When Ga substituting for Si in Pd4Si (space group Fdd2) (1 in 6) is calculated with DFT (r2SCAN), the mean density of states in a window of roughly ±0.4 eV centred on E_F is 0.467 states/eV per atom. We ran PET-OMAD-S (machine-learned potential) on a neutral Sr vacancy in Sr2Rh4PdSb3 (space group P-4m2) (30-atom cell, from the pure elements) and found that its ΔE_f is 3.41 eV. We ran r2SCAN+SOC on a (10-10) slab of intermetallic Nb4W3Mo2 (space group P-3m1) (slab thickness = 15.6 Å) (remark: doubtful: it includes the strain energy of another functional's geometry) and found that its surface energy σ is 3.23 J m⁻². We ran hybrid DFT (HSE06) on a (100) slab of titanium vanadium oxide TiVO4 (space group Pmma) (slab thickness = 5.7 Å) and found that its magnetization M is 0.17 μB/atom. When a (001) slab of pyrite-type GeN2 (space group Pa-3) (slab thickness = 4.7 Å) is calculated with revTPSS (remark: doubtful: it includes the strain energy of another functional's geometry), the surface energy σ is 1.68 J m⁻². We ran SCAN on intermetallic Rh2Al5 (space group P63/mmc) and found that its mean density of states in a window of roughly ±0.4 eV centred on E_F is 0.168 states/eV per atom. When Ga6Te3Se2S (space group Cm) is calculated with HSE06+D3(BJ), the calculated largest energy gap near the Fermi level is 1.390 eV and the calculated highest occupied to lowest unoccupied eigenvalue gap is 1.390 eV. When an oxygen-on-sulfur substitution in palladium indium sulfide Pd3In2S2 (space group R-3m) (1 out of 8) is calculated with DFT (r2SCAN), the a-axis length is 5.781 Å, the lattice parameter c is 13.51 Å, the average of the 3 shortest interatomic distances from the doping site is 2.160 Å and the relative change in mean atomic volume is -1.703 %. We ran DFT (r2SCAN) on Y2Pd6PS7 (space group I222) (pair in the middle configuration) (remark: doubtful) and found that its pair interaction energy E_int (negative values indicate attraction) is 0.102 eV. We ran DFT-PBEsol on Hf3ZrNi4Ga2BiSb (space group C2) and found that its hole conductivity effective mass (directional harmonic mean) is 0.607 m_e and its excess enthalpy over a mechanical mixture of C2 Hf3ZrNi4Ga2Sb2 and C2 Hf3ZrNi4Ga2Bi2 is 1.868 meV atom⁻¹. When intermetallic LaY2Fe8Ni (space group R3m) is calculated with DFT (r2SCAN), the V/N is 16.0 Å^3/atom. When a phosphorus-on-boron substitution in tantalum iron boride Ta2FeB2 (space group P4/mbm) (1 out of 12) is calculated with DFT (r2SCAN), the mean density of states in a window of roughly ±0.4 eV centred on E_F is 0.302 states/eV per atom, the spin polarization near E_F is 9.21 % and the largest local spin magnetic moment μ_spin is 2.135 μ_B. We ran WC on a (001) slab of ordered Zr0.5Ti0.5O2 (space group C2/m) (slab thickness = 21.7 Å) (remark: doubtful: it includes the strain energy of another functional's geometry) and found that its surface energy σ is 1.41 J m⁻². When Ti substituting for Bi in rhombohedral Bi2Se3 (space group R-3m) (1 in 14) is calculated with RS-DDH (remark: doubtful: the run may have ended in a false, metastable or unconverged electronic or spin state), the calculated highest occupied to lowest unoccupied eigenvalue gap is 0.336 eV and the largest local spin magnetic moment μ_spin is 0.036 μ_B. When a (10-10) slab of titanium silicide Ti5Si (space group R32) (slab thickness = 5.7 Å) is calculated with DFT (r2SCAN), the ⟨d_NN⟩ is 2.653 Å, the film thickness measured between the outermost atomic centers is 4.492 Å and the closest atom–atom distance is 2.595 Å. We ran DFT-PBEsol on a (10-10) slab of intermetallic CaCuBi (space group P63mc) (slab thickness = 4.0 Å) and found that its electron affinity (EA) is 3.31 eV. When a germanium-on-gallium substitution in full-Heusler Co2MnGa (1 out of 8) is calculated with DFT (r2SCAN), the a-axis length is 5.677 Å, the average of the 8 shortest interatomic distances from the doping site is 2.438 Å and the relative change in mean atomic volume is -0.030 %. We ran MS0 on the (100) surface of NbAsO5 (space group P4/n) (13.2 Å film) and found that its electron affinity (EA) is 5.10 eV. When ordered Hf0.5Ti1.5Pt3 (space group Amm2) is calculated with DFT (r2SCAN), the V/N is 16.2 Å^3/atom. When a nanosheet of hafnium tin sulfide HfSnS4 (space group Pmc21) (3L) is calculated with rVV10, the ionization potential (IP) is 6.62 eV. We ran DFT (r2SCAN) on a neutral vacancy on the titanium sublattice (next to 7 Co, 1 Ta and 6 Ti) in intermetallic Ti6TaCo5 (space group Immm) (supercell of 24 atoms) and found that its mean density of states in a window of roughly ±0.4 eV centred on E_F is 0.704 states/eV per atom, its spin polarization near E_F is 18.52 % and its largest local spin magnetic moment μ_spin is 1.178 μ_B. When Mg2CdHgTe3Se (space group P1) is calculated with PET-OMAD-S (machine-learned potential), the B_0 is 38 GPa. When a neutral germanium-on-tin antisite defect in La2Cu2GeSn (space group P-6m2) (supercell of 24 atoms) is calculated with DFT (r2SCAN), the average outward displacement of the defect's nearest neighbors is -0.110 Å and the maximum displacement of a host atom from its unrelaxed position is 0.110 Å. We ran DFT (r2SCAN) on V2HfTa2C5 (space group R3m) and found that its mean density of states in a window of roughly ±0.4 eV centred on E_F is 0.351 states/eV per atom. We ran DFT (r2SCAN) on a (010) slab of lithium vanadium fluoride LiVF4 (space group Cmmm) (slab thickness = 10.0 Å) and found that its calculated band gap E_g is 0.48 eV. We ran MACE-MPA-0 (machine-learned potential) on intermetallic PtNi5 (space group P4/mmm) and found that its V/N is 11.9 Å^3/atom. When a slab cut parallel to the (001) plane of magnesium zinc oxide Mg2ZnO3 (slab thickness ca. 13 Å, Miller indices {100} in the underlying cubic lattice, Cd substitution at the outermost Zn positions) is calculated with HSE12s, the ionization potential (IP) is 3.62 eV. When Zr4RhGa (space group I422) is calculated with PET-OMat-S (machine-learned potential) (remark: without LO-TO splitting), the highest optical phonon frequency at Γ is 237 cm⁻¹. We ran DFT (r2SCAN) on BaSrNiSbO6 (space group F-43m) and found that its V/N is 12.5 Å^3/atom. We ran r2SCAN+SOC on a tin-on-germanium substitution (8-fold site) in palladium germanide Pd25Ge9 (space group P-3) (1 out of 9) and found that its mean density of states in a window of roughly ±0.4 eV centred on E_F is 0.412 states/eV per atom. We ran PBE0 on a mercury-on-zinc substitution (site 2 of 2) in zinc tantalum oxide Zn3Ta2O8 (space group C2/c) (1 out of 6) and found that its calculated largest energy gap near the Fermi level is 5.306 eV and its calculated highest occupied to lowest unoccupied eigenvalue gap is 5.306 eV. Experiment gives undoped Zn3Ta2O8 (C2/c) a band gap of 4.5 eV (powder, UV-Vis diffuse reflectance). We ran HSE06+D3 on a sheet of InSeF (space group C2/m) (1 layer) and found that its calculated band gap E_g is 2.91 eV.